Computed values

ZnKAs in F-43m by SevenNet-l3i5 (machine-learned potential) → average volume per atom 27.6 A^3/atom; vs experiment: ZnKAs (P63/mmc): volume 26.43 Å³/atom (diffraction)
SnTiSr2O6 in I4/m, at 4 GPa by LDA → average volume per atom 12.0 A^3/atom
SrNbO3 in P4/mbm by LDA → average volume per atom 12.6 A^3/atom; vs experiment: SrNbO3 (Pnma): volume 13.07 Å³/atom (diffraction)
Ti2Si3C5 in P3m1 by PET-OMat-S (machine-learned potential) → average volume per atom 11.6 A^3/atom
ordered CdS0.5Se0.5 in P-4m2, +1% uniaxial strain along [100] by PBE → average volume per atom 28.0 A^3/atom
ZrHfCN in Pmn21 by PBE → average volume per atom 12.4 A^3/atom
AlCrWC in P63mc by PBEsol → average volume per atom 12.0 A^3/atom
α-zirconium, +2% uniaxial strain along [11-20] by PBE → average volume per atom 23.6 A^3/atom; vs experiment: unstrained Zr (P63/mmc): volume 23.28 Å³/atom (diffraction)
zincblende Si0.5Ge0.5 in F-43m, -0.75% biaxial strain in the (001) plane by Tersoff (force field) → average volume per atom 21.1 A^3/atom
NbTaLi2O6 in R3, -1% biaxial strain in the (0001) plane by PET-OMat-S+D3(BJ) (machine-learned potential) → average volume per atom 11.0 A^3/atom
tetragonal zirconia, -3.6% biaxial strain in the (110) plane by MACE-MPA-0 (machine-learned potential) → average volume per atom 11.1 A^3/atom; vs experiment: unstrained ZrO2 (P42/nmc): volume 11.16 Å³/atom (diffraction)
SnGe in R-3m by PBE → average volume per atom 30.0 A^3/atom
TiVSi2 in Pmmm by PET-MAD-S 1.6 (machine-learned potential) → average volume per atom 13.6 A^3/atom
InSb (indium antimonide) in P4/mmm by PET-MAD-S 1.6 (machine-learned potential) → average volume per atom 28.6 A^3/atom; vs experiment: InSb (F-43m): volume 33.85 Å³/atom (diffraction)
MoWSe2Te2 in P-6m2 by LDA → average volume per atom 21.7 A^3/atom
ordered W0.2Mo0.8 in Fmmm, +1% biaxial strain in the (001) plane by EAM (force field) → average volume per atom 15.9 A^3/atom
GeSn2C3 in P3m1, at 4 GPa by LDA → average volume per atom 13.8 A^3/atom
NbGe in Fm-3m by r²SCAN → average volume per atom 18.2 A^3/atom
Si2CGe in Cm by PET-MAD-S 1.6 (machine-learned potential) → average volume per atom 15.1 A^3/atom
Ga8P5As3 in Pm, +1% biaxial strain in the (100) plane by GFN1-xTB (tight binding) → average volume per atom 23.3 A^3/atom
WMo2NbSe8 in Pmm2, -0.75% biaxial strain in the (010) plane by GFN1-xTB (tight binding) → average volume per atom 18.7 A^3/atom
SnK2GeCl6 in Pm, +0.75% biaxial strain in the (100) plane by r²SCAN → average volume per atom 30.4 A^3/atom
ScPO4 (scandium phosphate) in I-4 by MACE-MPA-0 (machine-learned potential) → average volume per atom 21.1 A^3/atom; vs experiment: ScPO4 (I41/amd): volume 10.50 Å³/atom (diffraction)
SbO2 (antimony tetroxide) in I41/amd by PBEsol → average volume per atom 15.5 A^3/atom; vs experiment: SbO2 (Pna21): volume 12.81 Å³/atom (diffraction)
Cd5ZnS6 in R3, -3% biaxial strain in the (0001) plane by PBEsol → average volume per atom 23.0 A^3/atom
Zn3Cd2Se3Te2 in R3m by MACE-MPA-0 (machine-learned potential) → average volume per atom 28.7 A^3/atom
GeMgO2 in P21/m by PBE+D3(BJ) → average volume per atom 13.7 A^3/atom
YAlSe3 in Pm-3m, at 2.5 GPa by r²SCAN → average volume per atom 22.4 A^3/atom
AgMo in Cmmm by PBEsol → average volume per atom 15.8 A^3/atom
PbSnP2 in R3m by PBE+D3 → average volume per atom 31.9 A^3/atom
Ti4VCN4 in Immm, -1% biaxial strain in the (001) plane by GFN1-xTB (tight binding) → average volume per atom 8.6 A^3/atom
β-tridymite silica in P63/mmc, +1.6% biaxial strain in the (10-10) plane by PET-MAD-S 1.6 (machine-learned potential) → average volume per atom 17.2 A^3/atom; vs experiment: unstrained SiO2 (P63/mmc): volume 15.23 Å³/atom (diffraction)